La10Ag8ZnCu [I4/mmm, tetragonal] | GGA-PBEsol | heat of formation: -0.21 eV atom⁻¹
post-aragonite SrCO3 [Pmmn, orthorhombic] | HSE06 hybrid DFT | heat of formation: -2.28 eV atom⁻¹; vs experiment: SrCO3 (strontianite, Pnma): formation enthalpy -291.9 kcal/mol (298 K)
Co2Pd2Ni3 [Cm, monoclinic] | HSE06 hybrid DFT (remark: doubtful: the cell isn't fully relaxed) | heat of formation: -0.22 eV atom⁻¹
Ir3Au2 [R-3m, rhombohedral] | TM (remark: doubtful: it includes the strain energy of another functional's geometry) | heat of formation: 0.29 eV atom⁻¹
TaNbC2 [P-3m1] | r2SCAN meta-GGA | heat of formation: -0.58 eV atom⁻¹
Mg3HgS4 [P-43m] | SCAN | heat of formation: -1.32 eV atom⁻¹
Ta4V6PbSi [P-3m1, trigonal] | DFT-LDA (remark: doubtful: it includes the strain energy of another functional's geometry) | heat of formation: -0.09 eV atom⁻¹
FeCo4In5 [P4/mmm, tetragonal] | GGA-PBEsol | heat of formation: 0.13 eV atom⁻¹
MgZnSe2 [I-42d] | r2SCAN meta-GGA | heat of formation: -1.15 eV atom⁻¹
MnCu2 [Immm, orthorhombic] | RPA@PBEsol (remark: doubtful: it includes the strain energy of another functional's geometry) | heat of formation: 0.02 eV atom⁻¹
Ge2Bi2Te5 [P1, triclinic], 61% unlike-species pairs, P1 ordering | PET-OMat-S (machine-learned potential) | heat of formation: -0.12 eV atom⁻¹; vs experiment: Ge2Bi2Te5 (P-3m1): formation enthalpy -210 kJ/mol (powder, 298 K, EMF of concentration cells)
In3Ga3PAs5 [R3, rhombohedral] | GGA-PBEsol | heat of formation: -0.22 eV atom⁻¹
CdHg2Zn2Te5 [R3m, rhombohedral] | GGA-PBEsol | heat of formation: -0.27 eV atom⁻¹
Ta5Nb4 [Fmmm, orthorhombic] | HSE06 hybrid DFT | heat of formation: -0.01 eV atom⁻¹
SnSi2O6 [C222, orthorhombic], 67% unlike-species pairs, P2 ordering | SCAN (remark: doubtful: it includes the strain energy of another functional's geometry) | heat of formation: -2.50 eV atom⁻¹
Na2TiFCl4 [P4/mmm] | r2SCAN meta-GGA | heat of formation: -2.25 eV atom⁻¹
Ca3MgO [Pm-3m, cubic] | DFT-LDA | heat of formation: -1.33 eV atom⁻¹
NbMo2SiC4 [P3m1, trigonal], 10% unlike-species pairs, P3m1 ordering | GGA-PBEsol | heat of formation: 0.29 eV atom⁻¹
Pb2Te2Se [Cmcm, orthorhombic] | SG4 | heat of formation: -0.23 eV atom⁻¹
In6S2Te7 [C2/m, monoclinic] | PET-MAD-S 1.6 (machine-learned potential) | heat of formation: -0.46 eV atom⁻¹
HfTiCu3 [P4mm, tetragonal] | DFT-LDA (remark: doubtful: it includes the strain energy of another functional's geometry) | heat of formation: -0.12 eV atom⁻¹
Pb6SSe4Te [P3m1, trigonal] | rSCAN | heat of formation: -0.63 eV atom⁻¹
Sc2FeAl4Ga2 [I4/mmm] | MS-PBEl | heat of formation: -0.43 eV atom⁻¹
YPd2Sb [Fm-3m, cubic] | RPA@r2SCAN | heat of formation: -0.95 eV atom⁻¹
Hf4WCN4 [I4mm] | GGA-PBEsol | heat of formation: -1.41 eV atom⁻¹
Zr2FeGaC [P4/mmm, tetragonal] | PET-OMat-S (machine-learned potential) (remark: not the ground state) | heat of formation: -0.47 eV atom⁻¹
AgIrS2 [P-3m1, trigonal] | TM | heat of formation: -0.19 eV atom⁻¹
MnCo4Al2In [Pmmm, orthorhombic] | mBEEF (remark: doubtful: it includes the strain energy of another functional's geometry) | heat of formation: -0.31 eV atom⁻¹
Ce2Cu2O2TeS [Imma, orthorhombic] | r2SCAN meta-GGA | heat of formation: -2.11 eV atom⁻¹
TiTa5Al2 [P-4m2] | vdW-DF2 | heat of formation: -0.12 eV atom⁻¹
FeSn4 [P4/mcc] | optB88-vdW (remark: doubtful: it includes the strain energy of another functional's geometry) | heat of formation: 0.06 eV atom⁻¹
SnPt4S10 [C2/m, monoclinic] | r2SCAN+D3(BJ) | heat of formation: -0.53 eV atom⁻¹